DFT results

1. CsNa2S3SbSe (Cm): GGA-PBEsol longitudinal speed of sound in a polycrystal 3.004 km/s, transverse speed of sound in a polycrystal 1.582 km/s, elastic Debye temperature 169.5 K
2. ordered GeS0.5Se1.5 (P-1): r²SCAN+rVV10 density 5.054 g/cm³, mean distance to the nearest neighbour 2.483 Å, lattice constant a 6.574 Å, lattice constant b 7.093 Å, lattice constant c 7.094 Å, mean distance from the Ge site to its 6 nearest neighbours 2.517 Å
3. Cd3Hg2MgSe6 (P3m1): GGA-PBEsol bulk modulus 51 GPa
4. Cu3Ru5 (Amm2): LDA (remark: doubtful: it includes the strain energy of another functional's geometry) formation energy 0.31 eV/atom
5. ordered Mg0.2Zn0.8Te (I-4m2): PET-MAD-S 1.6 (machine-learned potential) bulk modulus 44 GPa
6. SrBrI (C2/m): DD-RSH-CAM calculated band gap 6.39 eV [experiment: SrBrI (Pnma): optical gap = 5.7 eV (78 K)]
7. CaHSbZn (P3m1): PET-MAD-S 1.6+D3(BJ) (machine-learned potential) volume 19.1 Å³/atom
8. Cd2PbSe3 (P3m1): GGA-PBEsol hole mass (harmonic mean over directions) 0.833 m_e